Computed values

Sr2CaBN3 (P4/mmm, no. 123), (100) surface, top layer a half-occupied layer of Sr2N, then CaBN2, from the bulk band edges
functional: DFT (r2SCAN)
remark: The ionisation energy lies outside the usual range, so it may be wrong
VBM depth below vacuum: 1.38 eV

KF·2H2O (Pmc2_1, no. 26), (100) surface, top layer F0.5H2O (out of FH2O), then H, from the bulk band edges
functional: hybrid DFT (HSE06)
VBM depth below vacuum: 7.98 eV

Ba2VSi2O8 (P4bm, no. 100), (110) surface, top layer SiO, then 2 O, from the bulk band edges
functional: hybrid DFT (HSE06)
VBM depth below vacuum: 6.28 eV

tetragonal STO (I4/mcm, no. 140), (001) surface, top layer SrO, then TiO2, from the bulk band edges
functional: hybrid DFT (HSE06)
VBM depth below vacuum: 4.44 eV
experimental value: SrTiO3 (cubic perovskite, Pm-3m): ionisation energy = 7.5 eV ((001) face, photoelectron spectroscopy)

zinc tetracyanonickelate(II) (P4_2/mcm, no. 132), (102) surface, top layer N (out of CN), then C (out of CN) and CN, from the bulk band edges
functional: DFT (r2SCAN)
VBM depth below vacuum: 6.73 eV

Ag2CdGeTe2Se2 (C2, no. 5), (20-1) surface, top layer Te, then Ge, from the bulk band edges
functional: hybrid DFT (HSE06)
VBM depth below vacuum: 5.65 eV

C10H4O4Pb (P-1), (101) surface, ending in PbO over PbH8C19O5, from the bulk band edges
functional: hybrid DFT (HSE06)
VBM depth below vacuum: 6.70 eV

type-I clathrate silicon (Pm-3n, no. 223), (110) surface, top layer a half-occupied layer of Si, then Si and 2 Si, from the bulk band edges
functional: DFT (r2SCAN)
VBM depth below vacuum: 5.66 eV
experimental value: Si (Fd-3m): ionisation energy = 5.3 eV (single crystal, (110) face, clean reconstructed surface)

C20H26CoF8N4O10 (P-1, no. 2), (110) surface, top layer a half-occupied layer of H, then F (out of OFH), O (out of COH), H (out of H2N), F (out of FH2), COH (out of C2OH), O, CoC2, O, C2O (out of C2OH) and FH2, from the bulk band edges
functional: hybrid DFT (HSE06)
VBM depth below vacuum: 6.22 eV

cadmium selenide (P6_3mc, no. 186), (11-20) surface, top layer CdSe, then CdSe, from the bulk band edges
functional: r2SCAN+rVV10
VBM depth below vacuum: 6.00 eV
experimental value: CdSe (phase not stated): ionisation energy = 6.62 eV (photothreshold)

CrMoF6 (R-3, no. 148), (01-12) surface, top layer F, then 2 F, from the bulk band edges
functional: r2SCAN+U
VBM depth below vacuum: 7.98 eV

ErVO4 (I41/amd), (101) surface, ending in Er over 2 O, from the bulk band edges
functional: hybrid DFT (HSE06)
remark: 4f levels left out
VBM depth below vacuum: 6.87 eV